crystal & symmetry & case & functional & remark & result & measured \\
\hline
manganese boride MnB2 & P6/mmm & (11-20)-oriented surface, 6.0 Å thick layer & PBE & not the ground state & electronic DOS in a window of about ±0.2 eV centered on the Fermi energy 0.359 states/eV per atom; electron spin polarization in an energy window around E_F -15.62 %; maximum site-projected spin moment 2.358 Bohr magnetons & - \\
Ti2PdZn & P4mm & (110) surface, 4.5 Å film & PBE & - & mean NN distance 2.594 angstrom; separation of the film's two opposite outermost atomic planes 2.925 angstrom; minimum nearest-neighbour distance 2.526 angstrom & - \\
ordered Cd0.5Hg0.5S & R3m & I_S center (next to 1 Cd and 3 Hg), site fraction 1/14 & r2SCAN & - & a 4.242 angstrom; lattice parameter c 20.66 angstrom; mean dopant-site bond length (CN = 4) 3.055 angstrom; lattice volume change on a per-atom basis 3.960 % & - \\
W2SnMoS6Se2 & - & two-dimensional (2D) nanosheet & GFN1-xTB (tight binding) & - & electronic DOS in a window of about ±0.4 eV centered on the Fermi energy 0.398 states/eV per atom & - \\
Sn2PtS3Se3 & Cm & - & rVV10 & doubtful & electron effective mass m* 0.59 m0 & - \\
HfSiO4 & I-4m2 & B substituting for Si, under +1% of biaxial strain in the (001) plane (on the ordered crystal's own axes), 1 in 4 & PBE & - & a 5.888 angstrom; lattice parameter c 7.932 angstrom; mean dopant-site bond length (CN = 4) 1.467 angstrom; lattice volume change on a per-atom basis -3.744 % & - \\
indium lead telluride InPb4Te5 & I4/mmm & - & AM05 & - & electronic DOS in a window of about ±0.2 eV centered on the Fermi energy 0.157 states/eV per atom & - \\
Ta3NbN4O4 & Cm & C_N center (next to 1 Nb and 1 Ta), 8.33% C doping & r2SCAN & - & M_tot per cell 1 Bohr magnetons; maximum site-projected spin moment 0.304 Bohr magnetons & - \\
CdI2-type HfS2 & - & two-dimensional (2D) nanosheet, thickness of 2 layers & r2SCAN & - & theoretical electronic band gap 1.5 eV & bulk HfS2 (P-3m1): band gap 1.7 eV \\
Hf2ZrTi2N5 & I4/mmm & - & PET-OMat-S (machine-learned potential) & - & incompressibility 247 GPa & - \\
Al3As2Sb(100) & Imm2 & 6.2 Å thick layer & HSE06@PBE & - & theoretical E_g^dir 0.956 eV & - \\
Cu & Fm-3m & neutral C_i center, supercell size: 27 atoms, reference: pure elements & r2SCAN & - & formation enthalpy 2.8 eV & - \\
In3Al2P3As2(11-20) & R3m & 8.3 Å thick layer & LDA & - & E_vac − E_CBM 4.1 eV & - \\
cesium manganese phosphide CsMnP & P4/nmm & (100)-oriented surface, 3.8 Å thick layer & PBEsol & - & surface energy per unit area 0.7 J/m² & - \\
cesium indium iodide CsInI2 & P-3m1 & (10-10)-oriented surface, 4.5 Å thick layer & PBE & - & surface energy per unit area 0.1 J/m² & - \\
NbCoPb intermetallic & F-43m & - & PBEsol & - & incompressibility 161 GPa & - \\
RhCo & Pmmn & - & SevenNet-0 (machine-learned potential) & - & formation energy per atom 0.1 eV per atom & - \\
fluorite-type Al2Cu & - & neutral Vac_Cu center, 48 atoms per supercell & PW91 & - & electronic DOS in a window of about ±0.4 eV centered on the Fermi energy 0.302 states/eV per atom & - \\
NaCd & Pmmn & (010) surface, 10.5 Å film & PBEsol & doubtful & electronic DOS in a window of about ±0.2 eV centered on the Fermi energy 0.429 states/eV per atom & - \\
WMoSeTe3 & P3m1 & neutral W_Se center, 24 atoms per supercell & rev-vdW-DF2 & - & mean radial shift ⟨Δr⟩ of the defect's first neighbours (negative if inward) -0.170 angstrom; largest displacement of a host atom 0.172 angstrom & - \\
corundum-type In2O3 & - & Ge_In center, site fraction 1/12 & PBE & - & theoretical largest eigenvalue gap in the neighborhood of the Fermi level 0.628 eV; theoretical E_LUMO − E_HOMO 0.000 eV & undoped In2O3 (corundum (α), R-3c): optical gap 3.7 eV \\
SnPtS2Se2 & C2/m & - & PBE+D3(BJ) & - & theoretical electronic band gap 0.2 eV & - \\
tantalum niobium vanadium oxide Ta2NbVO10 & Pm & - & HSE06 & - & theoretical electronic band gap 2.9 eV & - \\
rock-salt TaC(001) & Fm-3m & 6.7 Å thick layer & PBEsol & - & mean NN distance 2.152 angstrom; separation of the film's two opposite outermost atomic planes 4.620 angstrom; minimum nearest-neighbour distance 2.073 angstrom & - \\
ordered Sn0.5Ge0.5O2(100) & I-4m2 & 5.8 Å thick layer & AM05 & - & ionization potential (IP) 6.1 eV & - \\
ordered CoGe0.25Si0.75 & R3 & neutral Vac_Ge center, 32 atoms per supercell & LDA & doubtful: the moment doesn't fit the electron count, so bands are partly filled on this k-mesh & M_tot per cell 0.972 Bohr magnetons; maximum site-projected spin moment 0.088 Bohr magnetons & - \\
MgSiAs2(010) & Pna2_1 & 4.2 Å thick layer & PET-OMAD-S (machine-learned potential) & - & surface energy per unit area 0.6 J/m² & - \\
FeNiB2 & Pmn21 & - & LDA & doubtful: it includes the strain energy of another functional's geometry & formation energy per atom -0.5 eV per atom & - \\
lead tin sulfide PbSnS2 & R-3m & (10-10)-oriented surface, 5.9 Å thick layer & LAK & doubtful: it includes the strain energy of another functional's geometry & surface energy per unit area 0.2 J/m² & - \\
hexagonal close-packed Os & - & Pt_Os center, site fraction 1/36 & PBE+rVV10L & - & electronic DOS in a window of about ±0.4 eV centered on the Fermi energy 0.609 states/eV per atom & - \\
ordered Zr0.5Ti0.5O2(100) & Pmn2_1 & 5.8 Å thick layer & rigid-ion Morse (force field) & - & surface energy per unit area 0.6 J/m² & - \\
B20 MnSi(001) & - & 6.7 Å thick layer & PBEsol & - & electronic DOS in a window of about ±0.2 eV centered on the Fermi energy 0.602 states/eV per atom; electron spin polarization in an energy window around E_F -37.99 %; maximum site-projected spin moment 2.699 Bohr magnetons & - \\